Simulation summary

Compound	Space group	System	Functional	Remark	Result	measured
Mo3S4	R-3	Se substituting for S (3-fold site), 1 in 16	r2SCAN meta-GGA	-	unit cell dimension a 9.275 Å; cell parameter along the c axis 10.93 Å; doped-site bond distance d_avg, averaged over the 3 nearest neighbours 2.545 Å; change in cell volume per atom 0.267 %	-
Sc4RuPd3	P4/mmm	nickel dopant on a ruthenium site, substitution level 1/4	r2SCAN meta-GGA	-	unit cell dimension a 3.228 Å; cell parameter along the c axis 13.36 Å; doped-site bond distance d_avg, averaged over the 8 nearest neighbours 2.760 Å; change in cell volume per atom -0.168 %	-
cotunnite hafnia	Pnma	copper dopant on a hafnium site, 25% Cu-doped	r2SCAN meta-GGA	-	unit cell dimension a 5.830 Å; unit-cell parameter b 3.268 Å; cell parameter along the c axis 6.257 Å; doped-site bond distance d_avg, averaged over the 9 nearest neighbours 2.316 Å; change in cell volume per atom -0.094 %	-
monoclinic lanthanum niobate	-	-	DFT (PBEsol)	-	unit cell dimension a 7.252 Å; unit-cell parameter b 11.42 Å; cell parameter along the c axis 5.153 Å	a = 5.558, b = 11.529, c = 5.201 Å (monoclinic fergusonite, 300 K, I2/a setting, powder XRD, on the paper's own axes)
B20 PdAl	-	manganese dopant on a palladium site, substitution level 1/32	r2SCAN meta-GGA	-	unit cell dimension a 4.869 Å; doped-site bond distance d_avg, averaged over the 13 nearest neighbours 2.800 Å; change in cell volume per atom 0.271 %	-
ZnMn3O7	R-3	-	r2SCAN meta-GGA	not the ground state	unit cell dimension a 7.526 Å; cell parameter along the c axis 14.30 Å	a = 7.55, c = 14.22 Å (X-ray diffraction)
MgGdAg	P31m	Y substituting for Gd, 1 in 9	DFT (PBEsol)	not the ground state	unit cell dimension a 7.592 Å; cell parameter along the c axis 4.177 Å; doped-site bond distance d_avg, averaged over the 11 nearest neighbours 3.258 Å; change in cell volume per atom -0.262 %	-
RbLiCdS2	I-4m2	Be substituting for Li, 1 in 5	r2SCAN meta-GGA	-	unit cell dimension a 4.245 Å; cell parameter along the c axis 13.91 Å; doped-site bond distance d_avg, averaged over the 4 nearest neighbours 2.221 Å; change in cell volume per atom 2.766 %	-
filled skutterudite BaOs4Sb12	-	-	r2SCAN meta-GGA	-	unit cell dimension a 9.402 Å	a = 9.335 Å (powder, X-ray diffraction)
Ti2NbAl3	Cmmm	-	r2SCAN meta-GGA	-	unit cell dimension a 3.981 Å; unit-cell parameter b 11.97 Å; cell parameter along the c axis 4.082 Å	-
chalcopyrite copper aluminum telluride	-	-	r2SCAN meta-GGA	-	unit cell dimension a 6.041 Å; cell parameter along the c axis 12.01 Å	a = 5.967, c = 11.8 Å
Ti3O4	I4/mmm	fluorine dopant on an oxygen site (4-fold site), substitution level 1/20	r2SCAN meta-GGA	-	unit cell dimension a 4.137 Å; cell parameter along the c axis 8.205 Å; doped-site bond distance d_avg, averaged over the 4 nearest neighbours 2.226 Å; change in cell volume per atom 1.180 %	-
Ta3W2Fe	P4/mmm	osmium dopant on an iron site, substitution level 1/4	r2SCAN meta-GGA	-	unit cell dimension a 3.196 Å; cell parameter along the c axis 9.527 Å; doped-site bond distance d_avg, averaged over the 8 nearest neighbours 2.738 Å; change in cell volume per atom 0.851 %	-
NaBiHf2O6	C2/m	-	DFT (PBEsol)	-	unit cell dimension a 11.16 Å; unit-cell parameter b 5.690 Å; cell parameter along the c axis 5.626 Å	-
Ge2STe	R3m	-	DFT (PBEsol)	-	unit cell dimension a 3.970 Å; cell parameter along the c axis 19.71 Å	-
Hf3NiSi3	C2/m	zinc dopant on a nickel site, substitution level 1/6	r2SCAN meta-GGA	-	unit cell dimension a 9.761 Å; unit-cell parameter b 3.799 Å; cell parameter along the c axis 12.82 Å; doped-site bond distance d_avg, averaged over the 4 nearest neighbours 2.418 Å; change in cell volume per atom 0.541 %	-
BeCu2Br4	I-42m	tellurium dopant on a bromine site, substitution level 1/20	r2SCAN meta-GGA	-	unit cell dimension a 5.704 Å; cell parameter along the c axis 10.41 Å; doped-site bond distance d_avg, averaged over the 3 nearest neighbours 2.423 Å; change in cell volume per atom 1.605 %	-
InS	Pnnm	-	r2SCAN meta-GGA	-	unit cell dimension a 4.707 Å; unit-cell parameter b 10.66 Å; cell parameter along the c axis 3.964 Å	a = 4.451, b = 10.65, c = 3.946 Å (orthorhombic, single crystal, 275 K, single-crystal X-ray diffraction, on the paper's own axes)
Sc6IrSb2	P-62m	-	r2SCAN meta-GGA	-	unit cell dimension a 7.677 Å; cell parameter along the c axis 3.941 Å; theoretical density 5.823 g/cm3; ⟨dNN⟩ 2.855 Å; shortest interatomic distance 2.695 Å	-
tetragonal Mo5Si3	I4/mcm	-	r2SCAN meta-GGA	-	unit cell dimension a 9.642 Å; cell parameter along the c axis 4.893 Å	a = 9.643, c = 4.91 Å (D8m)
Rb2LiRhBr6	P-3m1	-	HSE06 hybrid DFT	-	unit cell dimension a 7.459 Å; cell parameter along the c axis 6.520 Å; theoretical density 4.018 g/cm3; ⟨dNN⟩ 2.736 Å; shortest interatomic distance 2.494 Å	-
K2CuPbN6O12	Fmmm	-	DFT (PBEsol)	-	unit cell dimension a 10.62 Å; unit-cell parameter b 10.62 Å; cell parameter along the c axis 10.62 Å	a = 10.75, c = 10.5 Å (β, 275 K, pseudotetragonal Fmmm cell, incommensurate structure, on the paper's own axes)
disilicon dinitride oxide	Cmc2_1	-	r2SCAN meta-GGA	-	unit cell dimension a 8.885 Å; unit-cell parameter b 5.501 Å; cell parameter along the c axis 4.856 Å	a = 8.843, b = 5.473, c = 4.835 Å (on the paper's own axes)
In2GaN3	C222_1	carbon dopant on a nitrogen site (next to 1 Ga and 3 In), substitution level 1/12	r2SCAN meta-GGA	-	unit cell dimension a 4.847 Å; unit-cell parameter b 14.57 Å; cell parameter along the c axis 4.812 Å; doped-site bond distance d_avg, averaged over the 4 nearest neighbours 2.127 Å; change in cell volume per atom 0.784 %	-
Pt3Ni4	R3m	iron dopant on a nickel site (site 3 of 4), 25% Fe-doped	DFT (PBEsol)	-	unit cell dimension a 2.660 Å; cell parameter along the c axis 44.03 Å; doped-site bond distance d_avg, averaged over the 12 nearest neighbours 2.551 Å; change in cell volume per atom 0.897 %	-
RuPt	C2/m	palladium dopant on a platinum site, substitution level 1/18	r2SCAN meta-GGA	-	unit cell dimension a 4.708 Å; unit-cell parameter b 2.720 Å; cell parameter along the c axis 9.148 Å; doped-site bond distance d_avg, averaged over the 12 nearest neighbours 2.771 Å; change in cell volume per atom -0.107 %	-
Sr3Ga3N5	P-1	-	HSE06 hybrid DFT	-	unit cell dimension a 5.925 Å; unit-cell parameter b 7.195 Å; cell parameter along the c axis 8.675 Å	-
MnPdCu4	F-43m	rhenium dopant on a manganese site, substitution level 1/4	r2SCAN meta-GGA	-	unit cell dimension a 6.726 Å; doped-site bond distance d_avg, averaged over the 16 nearest neighbours 2.798 Å; change in cell volume per atom -1.318 %	-
Zr3Co8In	P3m1	hafnium dopant on a zirconium site (next to 12 Co and 4 Zr), 16.7% Hf-doped	DFT (PBEsol)	-	unit cell dimension a 4.806 Å; cell parameter along the c axis 7.886 Å; doped-site bond distance d_avg, averaged over the 16 nearest neighbours 2.853 Å; change in cell volume per atom -0.173 %	-
Sc2SbSe	R-3m	-	r2SCAN meta-GGA	-	unit cell dimension a 4.000 Å; cell parameter along the c axis 19.79 Å	-
Ga2AlN2P	P63mc	Si substituting for P, 1 in 6	r2SCAN meta-GGA	-	unit cell dimension a 3.347 Å; cell parameter along the c axis 16.88 Å; doped-site bond distance d_avg, averaged over the 4 nearest neighbours 2.275 Å; change in cell volume per atom -0.101 %	-
Ti3Si	Cmcm	arsenic dopant on a silicon site, substitution level 1/8	r2SCAN meta-GGA	doubtful: the cells may differ in a second way, such as a distortion that only some of them made, so their differences needn't come from the stated change	unit cell dimension a 6.045 Å; unit-cell parameter b 9.140 Å; cell parameter along the c axis 4.501 Å; doped-site bond distance d_avg, averaged over the 12 nearest neighbours 2.824 Å; change in cell volume per atom 0.613 %	-